compound	symmetry	case	experiment	theory	remark	result
rhombohedral ordered Cd₀.₅Zn₀.₅S₀.₅Se₀.₅	R3m	Ga at the Zn position (Ga_Zn) (next to 4 S), 1 out of 8	-	r²SCAN	-	a-axis lattice constant 4.077 Å; lattice constant c 40.44 Å; avg. dopant–NN distance (4 neighbors) 2.474 Å; relative change in volume per atom 1.282 %
trigonal Ge₂P₂Te	P3̄m1	two-dimensional structure, 2-layer slab	-	PBE+D3(BJ)	-	mean density of states in a window of roughly ±0.2 eV centred on EF 0.395 states/eV per atom
hexagonal CrSr₃N₃	P6₃/m	(0001) face, slab thickness = 5.2 Å	-	GGA-PBE	doubtful	calculated electronic band gap 0.44 eV
tetragonal Ag₂SrAs₂	P4/nmm	(100) face, slab thickness = 8.8 Å	-	GGA-PBEsol	-	specific surface energy 0.81 J/m^2
zinc-blende ZnS	-	(110) face, slab thickness = 3.8 Å	ionisation energy 7.5 eV ((110) face, photoemission)	HSE06@PBE	-	VBM depth below vacuum 6.91 eV
monoclinic Pb₂Si₃CGe₄	Cm	-	-	GGA-PBE	-	mean density of states in a window of roughly ±0.4 eV centred on EF 0.306 states/eV per atom
monoclinic ordered Si₀.₇₅Ge₀.₂₅O₂	C2	-	-	MACE-MPA-0+D3(BJ) (machine-learned potential)	-	cell volume per atom 14.3 Å3/atom
Ga4SeS3	Cm	sheet, 3 layers	-	r2SCAN+D3(BJ)	doubtful	VBM depth below vacuum 5.98 eV